Simulation summary

r²SCAN run on rhombohedral Cd3Hg2S5 in R3m, #160 finished: lattice constant a = 4.172 Å, c-axis lattice parameter = 51.03 Å, theoretical density = 5.819 g cm⁻³, average nearest-neighbor distance ⟨dNN⟩ = 2.551 Å
SCAN0 run on monoclinic Cs2SiS3 in C2/m, #12, uniaxially strained by -1.5% along [010] finished: calculated Eg (direct) = 5.009 eV
r²SCAN run on monoclinic TaW2Ti in Pm, #6 finished: bulk resistivity at room temperature = 16.0 uOhm cm
GGA-PBEsol run on orthorhombic K2PdS2 in Cmc2_1, #36 finished: average ε∞ = 5.614, direction-averaged n(0) = 2.369
LDA run on Heusler YAu2In in Fm-3m, #225 finished: V/N = 19.8 Å3/atom; vs experiment: volume 20.58 Å³/atom (diffraction)
r2SCAN+D3(BJ) run on orthorhombic CaSc2O4 (calcium scandate) in Cmcm, #63 finished: V/N = 11.7 Å3/atom; vs experiment: CaSc2O4 (Pnma): volume 11.80 Å³/atom (diffraction)
HSE run on TaPd in P4/nmm finished: V/N = 16.4 Å3/atom
GGA-PBEsol run on rhombohedral NaSnAs in R3m, #160 (remark: without LO-TO splitting) finished: highest phonon wavenumber at q = 0 (without LO–TO splitting) = 222 cm-1
PBEsol+SOC run on rhombohedral Ni2Ag3 in R-3m, #166 finished: N(E) within ~0.2 eV of EF = 0.872 states/eV per atom, maximum absolute local orbital moment = 0.045 μ_B
PET-OMat-S (machine-learned potential) run on TaTiNbAu in P4mm finished: Voigt–Reuss–Hill shear modulus = 49.00 GPa, VRH Young's modulus = 133.0 GPa, C11 = 203.3 GPa, C12 = 140.8 GPa, C13 = 126.1 GPa, C33 = 204.0 GPa
TPSS run on tetragonal HfIr2Cu in P4/mmm, #123 finished: V/N = 14.9 Å3/atom
HSE run on orthorhombic PtPbSeTe in Amm2, #38 finished: calculated energy band gap = 0.00 eV
HSE run on monoclinic Pb5C4Ge in Cm, #8 finished: V/N = 20.5 Å3/atom
SCAN run on tetragonal Nb3IrPt2 in P4/mmm, #123 (remark: doubtful: it includes the strain energy of another functional's geometry) finished: formation energy = -0.82 eV/atom
PET-MAD-S 1.6 (machine-learned potential) run on cubic Pt2CuLi in Fm-3m, #225 finished: formation energy = -0.36 eV/atom
r2SCAN+D3(BJ) run on triclinic Mg2AsP7 in P1, #1, biaxially strained by -1% in the (001) plane finished: ΔE vs. the undeformed cell = 1.542 meV/atom, ⟨σ∥⟩ (tension positive) = -1.264 GPa
PET-OMat-S (machine-learned potential) run on La2PtGa in P4/mmm finished: lowest ω_opt(Γ) (< 0 if imaginary) = 57.85 cm-1
GGA-PBEsol run on rhombohedral InAlPAs in R3m, #160 finished: V/N = 24.1 Å3/atom
LDA run on orthorhombic Ni2AgSn in Cmcm, #63 finished: N(E) within ~0.2 eV of EF = 0.553 states/eV per atom
HSE run on tetragonal TiPt6Pd in P4/mmm, #123 finished: N(E) within ~0.2 eV of EF = 0.670 states/eV per atom
PET-OMAD-S (machine-learned potential) run on tetragonal ZnTiN2 (zinc titanium nitride) in I-42d, #122, +2.25% shear deformation between [001] and [100] finished: ΔE vs. the undeformed cell = 1.281 meV/atom, shearing stress = 1.604 GPa
r²SCAN run on rhombohedral MgZn3STe3 in R3m, #160 finished: harmonic average of the effective mass of holes over crystal directions = 0.309 mₑ
GGA-PBEsol run on fluorite-type nickel disilicide, biaxially strained by +2% in the (001) plane finished: N(E) within ~0.2 eV of EF = 0.298 states/eV per atom, Fermi-surface average of vF = 6.559 10⁵ m/s, Drude plasma energy ħω_p averaged over directions = 5.493 eV, ħω_p,ab = 5.627 eV, bare c-axis plasma frequency ωp,c = 5.213 eV, direction-averaged resistivity scaling figure of merit (ρ0λ) = 13.01 10⁻¹⁶ Ω m²; vs experiment: unstrained NiSi2 (Fm-3m): plasma energy 4.6 eV (Drude fit to optical constants); unstrained NiSi2 (Fm-3m): plasma energy 4.6 eV
GGA-PBEsol run on Sn7S5SeTe in R3m finished: theoretical density = 5.687 g cm⁻³, average nearest-neighbor distance ⟨dNN⟩ = 2.902 Å, lattice constant a = 4.141 Å, c-axis lattice parameter = 70.67 Å, mean Sn-site bond distance (CN = 6) = 2.925 Å